{"compound": "SnTiBa2O6", "space_group": "#38", "system": "neutral antisite Sn on the Ti sublattice, periodic cell with 40 atoms", "method": "PBEsol0", "theoretical widest gap near the Fermi level [eV]": 4.684, "theoretical gap between filled and empty levels [eV]": 4.684}
{"compound": "ordered Al0.75In0.25N", "space_group": "#215", "method": "PET-OMat-S (machine-learned potential)", "volume [Å³ per atom]": 11.8}
{"compound": "Li4BaN2", "space_group": "I41/amd", "method": "DFT-PBE", "mean electron mass [electron masses]": 0.28}
{"compound": "SnCdBr4", "space_group": "#12", "method": "DFT (LDA)", "volume [Å³ per atom]": 29.5}
{"compound": "BiSbSe2Te", "space_group": "#166", "method": "SevenNet-0+D3(BJ) (machine-learned potential)", "lowest optical phonon at the zone centre (negative if imaginary) [cm⁻¹]": 17.21}
{"compound": "Ge6TeS5", "system": "freestanding sheet", "method": "DFT (LDA)", "energy of mixing from GeTe and GeS as such sheets [meV/atom]": 19.66}
{"compound": "NbMoN2", "space_group": "#187", "system": "neutral vacancy on the Mo sublattice, 36-atom simulation cell, with respect to the elemental phases", "method": "PET-OMat-S (machine-learned potential)", "defect formation energy [eV]": -1.11}
{"compound": "ordered NaTa0.5Nb0.5O3", "space_group": "#99", "method": "DFT-PBE", "density [g/cm³]": 5.447, "mean distance to the nearest neighbour [Å]": 2.068, "lattice constant a [Å]": 5.600, "lattice constant c [Å]": 4.043, "mean distance from Na to its 12 nearest neighbours [Å]": 2.830}
{"compound": "GeCO4", "space_group": "#9", "method": "MACE-MPA-0 (machine-learned potential)", "volume [Å³ per atom]": 13.1}
{"compound": "InAs", "system": "(110) surface slab, around 9 angstroms thick, outermost arsenic swapped out for nitrogen", "method": "r2SCAN+D4", "electron affinity [eV]": 4.77}
{"compound": "GaI3O9", "space_group": "#173", "method": "DFT-PBEsol", "remark": "doubtful", "hole mass (harmonic mean over directions) [m_e]": 4.864}
{"compound": "RuGeO4", "space_group": "#65", "method": "SevenNet-l3i5 (machine-learned potential)", "volume [Å³ per atom]": 10.4}
{"compound": "PtSnHfSe6", "space_group": "#156", "system": "neutral vacancy on the Se sublattice (site 4 of 6), periodic cell with 36 atoms", "method": "PBE+D3(BJ)", "mean outward shift of the defect site's first shell of neighbours [Å]": 0.068, "largest shift of a host atom [Å]": 0.068}
{"compound": "ordered Ge0.5Si0.5O2", "space_group": "#5", "method": "DFT-HSE06", "theoretical band gap [eV]": 5.84}
{"compound": "wurtzite CdTe", "space_group": "P63mc", "system": "(10-10) surface, 4.0 Å film", "method": "PBE0@PBE", "electron affinity [eV]": 3.04, "measured": "CdTe (F-43m): electron affinity 4.28 eV"}
{"compound": "ordered AlSe0.5S0.5", "space_group": "#156", "system": "freestanding sheet, 1-layer", "method": "HSE06@PBE", "theoretical smallest direct gap [eV]": 3.493}
{"compound": "FeB-type PtY", "method": "DFT-PBEsol", "lattice constant a [Å]": 6.939, "lattice constant b [Å]": 4.476, "lattice constant c [Å]": 5.500, "density [g/cm³]": 11.04, "mean distance to the nearest neighbour [Å]": 2.851, "shortest distance between two atoms [Å]": 2.851}
{"compound": "ordered CdS0.2Se0.8", "space_group": "#44", "system": "neutral vacancy on the Cd sublattice (next to 4 Se), 30-atom simulation cell, with respect to the elemental phases", "method": "PET-OMat-S (machine-learned potential)", "defect formation energy [eV]": 3.31}
{"compound": "SnPbTe2 (010) surface", "space_group": "#12", "system": "t_film = 4.6 Å", "method": "DFT-PBE", "surface energy [J/m²]": 0.16}
{"compound": "Ti2ZrN3 (010) surface", "space_group": "#71", "system": "t_film = 8.8 Å", "method": "DFT-PBE", "surface energy [J/m²]": 1.27}
{"compound": "ScLuLa2O6", "space_group": "#6", "method": "DFT-r2SCAN", "remark": "doubtful", "hole mass (harmonic mean over directions) [m_e]": 2.746}
{"compound": "HfO2 (100) surface", "space_group": "#29", "system": "t_film = 10.4 Å", "method": "AM05", "ionization potential [eV]": 6.93}
{"compound": "Hf3S4Se2", "space_group": "#8", "method": "MACE-MPA-0+D3(BJ) (machine-learned potential)", "shear modulus (Hill average) [GPa]": 25.51, "Young's modulus (Hill average) [GPa]": 62.77, "Poisson's ratio (Hill average)": 0.230}
{"compound": "Bi4Pt4GdLa3", "space_group": "#215", "method": "DFT-r2SCAN", "theoretical band gap [eV]": 0.00}